{"formula": "Al2O2Se", "sg": "I4/mmm, no. 139", "xc": "WC", "density of electronic states g(E) within roughly 0.2 eV on either side of the Fermi level [states/eV per atom]": 0.138}
{"formula": "WS2", "sg": "P63/mmc, no. 194", "xc": "HSE06", "theoretical bandgap energy [eV]": 1.41, "measured": "band gap = 1.35 eV (2H)"}
{"formula": "ordered Ge0.875Si0.125", "sg": "P3m1, no. 156", "xc": "PET-OMAD-S (machine-learned potential)", "stiffness matrix element C44 [GPa]": 37.01, "ν_VRH": 0.244, "H_V (empirical estimate) [GPa]": 6.338, "polycrystalline P-wave velocity [km s⁻¹]": 4.990, "polycrystalline shear wave velocity [km s⁻¹]": 2.903, "Θ_D (elastic) [K]": 340.4}
{"formula": "MoReTe4", "sg": "P-6m2, no. 187", "xc": "PBE", "remark": "doubtful", "net magnetic moment μ [μB per atom]": 0.10}
{"formula": "PbGeO4", "sg": "Cmmm", "case": "on the lattice of TiGeO4", "xc": "PBEsol0", "theoretical minimum direct band gap [eV]": 3.190}
{"formula": "In2GaAs3", "sg": "P3m1", "xc": "r2SCAN", "Voigt–Reuss–Hill shear modulus [GPa]": 32.28, "VRH-averaged elastic modulus E [GPa]": 82.24, "stiffness matrix element C11 [GPa]": 107.9, "stiffness matrix element C12 [GPa]": 38.44, "stiffness matrix element C13 [GPa]": 32.73, "stiffness matrix element C33 [GPa]": 121.8}
{"formula": "PtNi2Cu4", "sg": "R3m, no. 160", "case": "[0001] axis strained uniaxially by +2%", "xc": "PET-OMat-S (machine-learned potential)", "energy difference ΔE with respect to the unstrained lattice [meV per atom]": 3.338, "longitudinal stress in uniaxial tension (+) or compression (−) [GPa]": 4.374}
{"formula": "Ga3AsSb2", "sg": "I-4m2, no. 119", "case": "[001] axis strained uniaxially by -1.2%", "xc": "PBEsol", "remark": "doubtful: the differences between the cells may be largely numerical noise or rounding", "lowest Γ-point phonon frequency excluding acoustic modes (imaginary reported as negative) [cm^-1]": 51.52}